Ga2Al3Sb5 (Cm), -4.5% biaxial strain in (001), no Poisson relaxation by PBEsol+D3 (remark: doubtful) → average electron effective mass 0.15 m_e
Pb2BiTaO6 (Pmm2) by PBE → average electron effective mass 0.54 m_e
Li2Co3VO8 (R-3m) by PBE+U → net spin moment 0.00 μ_B/atom
IrCo3 (Pm-3m), in the unit cell of TaCo3 by r2SCAN (remark: doubtful; without LO-TO splitting) → highest-frequency Γ mode without LO–TO splitting 249 cm^-1
HgZn2SeTe2 (P3m1), +1.5% biaxial strain in the (10-10) plane by r2SCAN → V/N 29.3 Å³/atom
InAlS3 (P63/mmc) by PBE → m_h* (harmonic average over directions) 0.810 m_e
BaSrTi2O6 (Fm-3m) by LAK → average electron effective mass 0.64 m_e
elpasolite Cs2LiYCl6 (Fm-3m), at 1.5 GPa by r2SCAN+SOC → V/N 27.3 Å³/atom; vs measured: Cs2LiYCl6 (Fm-3m) at ambient pressure: volume = 28.82 Å³/atom (diffraction)
antiperovskite Sc3InN, -4.5% biaxial strain in (001), no Poisson relaxation by PET-MAD-S 1.6 (machine-learned potential) (remark: without LO-TO splitting) → highest-frequency Γ mode without LO–TO splitting 583 cm^-1
Zr6CoAl2 (P-62m) by PBEsol → a-axis lattice constant 7.852 Å, c-axis lattice parameter 3.285 Å, volumetric mass density 6.252 g/cm3, average distance from each atom to its closest neighbor 2.751 Å, shortest Zr–neighbor distance in the first coordination shell 2.558 Å, largest Zr–ligand distance in the first coordination shell 3.285 Å; vs measured: a = 7.93, c = 3.31 Å (β1-K2UF6 type, X-ray powder diffraction), density = 6.08 g/cm³ (β1-K2UF6 type, X-ray density, X-ray powder diffraction)
ZrCrN2 (P-6m2) by PBE (remark: doubtful) → net spin moment 0.53 μ_B/atom
monoclinic AlNbO4 (C2/m), -4.5% biaxial strain in the (001) plane, other dimensions held by SevenNet-l3i5 (machine-learned potential) → E(ε) − E(0) 69.67 meV/atom, avg. in-plane stress (+ = tension) -22.41 GPa
Ag2KVF6 (Fm-3m) by PBEsol → V/N 16.0 Å³/atom
Ni5Au3 (I4/mmm) by PBE → calculated energy gap 0.00 eV
Fe3NiB2 (Fmm2), -1% [001] uniaxial strain by MACE-MPA-0 (machine-learned potential) → V/N 8.9 Å³/atom
Ba2ZrTiO6 (P4/mmm), +1% [001] uniaxial strain by r2SCAN+rVV10 → E(ε) − E(0) 1.178 meV/atom, tension-positive uniaxial stress 2.716 GPa
Mg2H2O3, atomically thin sheet, ε_biax = +3% in plane by PBEsol (remark: without LO-TO splitting) → highest-frequency Γ mode without LO–TO splitting 3817 cm^-1
Al2PSb (R3m), +2% biaxial strain in the (0001) plane, other dimensions held by PBE (remark: without LO-TO splitting) → highest-frequency Γ mode without LO–TO splitting 396 cm^-1
NbOI2 (C2), -3% [001] uniaxial strain by LDA (remark: doubtful) → E(ε) − E(0) 7.335 meV/atom, tension-positive uniaxial stress -3.073 GPa
W4S3Se5 (P3m1), +0.75% [0001] uniaxial strain by r2SCAN+D3(BJ) → V/N 19.7 Å³/atom
TiGeSi2O8 (Immm), (100)-plane biaxial strain: +1% by HSE06 → calculated E_g^dir 3.451 eV
NaLiTa2S6 (R32) by r2SCAN → calculated energy gap 0.22 eV
Sc2YAl2N5 (C2/m) by rev-vdW-DF2 → V/N 11.0 Å³/atom
TiNbAlC (P-3m1), (0001)-plane biaxial strain: -0.75% by PET-MAD-S 1.6 (machine-learned potential) → V/N 14.1 Å³/atom